First-principles data

1. HfTiSi2S8 in I-4m2, -2.25% uniaxial strain along [100], other dimensions held: hybrid DFT (HSE06) calculated band gap 1.87 eV
2. In2Ga3AlSb6 in Pmm2: HISS calculated band gap 0.88 eV
3. OsInO4 in P21/c: DFT-PBEsol calculated band gap 0.00 eV
4. Mg2HgZn2Se5 in R3m, +2% uniaxial strain along [11-20]: hybrid DFT (HSE06) calculated band gap 1.42 eV
5. InBiS2 in R3m: hybrid DFT (HSE06) calculated band gap 1.23 eV
6. PbHgZn2S4 in R3m, in the CdHgZn2S4 lattice: hybrid DFT (HSE06) calculated band gap 1.80 eV
7. Ba3Lu4O9 in R-3: rVV10 calculated band gap 3.20 eV [measured: Ba3Lu4O9 (R3): band gap = 5.64 eV (powder, diffuse reflectance)]
8. BaAg2SiS4 in I222: MVS calculated band gap 1.85 eV [measured: BaAg2SiS4 (I-42m): band gap = 2.32 eV (powder, diffuse reflectance)]
9. InS in Fmm2: DD-r2SCANH calculated band gap 2.24 eV [measured: InS (orthorhombic, Pnnm): band gap = 2.07 eV (4.2 K)]
10. MgCdZnS3 in Imm2: DD-r2SCANH calculated band gap 3.76 eV
11. FeCo2PdN in P4/mmm, +3.38% shear strain between [110] and [001]: HSE12s calculated band gap 0.00 eV
12. Cd4SrO5 in I4/m: DD-r2SCANH calculated band gap 2.21 eV
13. Pb2Zn2S3Te in R3m, on the lattice of Cd2Zn2S3Te: hybrid DFT (HSE06) calculated band gap 0.79 eV
14. ordered Ga0.8Al0.2P0.2Sb0.8 in R3m: hybrid DFT (HSE06) calculated band gap 0.00 eV
15. La2ScSn2 in Immm, in the La2ScGe2 lattice: r2SCAN+SOC calculated band gap 0.00 eV
16. RuCu3 in I4/mmm: hybrid DFT (HSE06) calculated band gap 0.00 eV
17. IrRu3 in P63/mmc: OFR2 calculated band gap 0.00 eV
18. SrCaAuAl in Amm2: DFT-PBEsol calculated band gap 0.00 eV
19. ordered MgSe0.5Te0.5 in P3m1: TASK calculated band gap 4.08 eV
20. Mn2N in P63/mmc, at p = 2 GPa: HISS calculated band gap 0.00 eV
21. Nb2NiSi2 in P4/mbm: r2SCAN+rVV10 calculated band gap 0.00 eV
22. Y5Zn in P4/mmm: SCAN calculated band gap 0.00 eV
23. β-MoB, (001) plane strained biaxially by +1.6%, remaining dimensions unchanged: hybrid DFT (HSE06) calculated band gap 0.00 eV [measured: unstrained MoB (β, Cmcm): band gap = 0 eV (metallic, no gap)]
24. SrWO3 in Pm-3m: DFT-PBEsol calculated band gap 0.00 eV
25. KTl2InBr4 in P2/m, -1.6% equibiaxial strain in (100): PBE0 calculated band gap 3.04 eV
26. Pt3Al in P-6m2: DFT (r2SCAN) calculated band gap 0.00 eV
27. AgTlI4 in I-4, at p = 3 GPa: DFT (r2SCAN) calculated band gap 0.80 eV
28. Rh2CuInB in P4/mmm: hybrid DFT (HSE06) calculated band gap 0.00 eV
29. CdWN2 in P63/mmc, in the ZnWN2 lattice: LAK calculated band gap 0.70 eV
30. KLiO in Cmce, +0.75% shear strain between [100] and [010]: DD-RSH-CAM calculated band gap 6.21 eV
31. ordered Cd0.5Hg0.5S0.5Se0.5 in Pmm2: revTPSS (remark: doubtful: the gap is so narrow that the bands may be crossed or inverted) calculated band gap 0.10 eV
32. Ca6PtAg in Amm2: TM calculated band gap 0.00 eV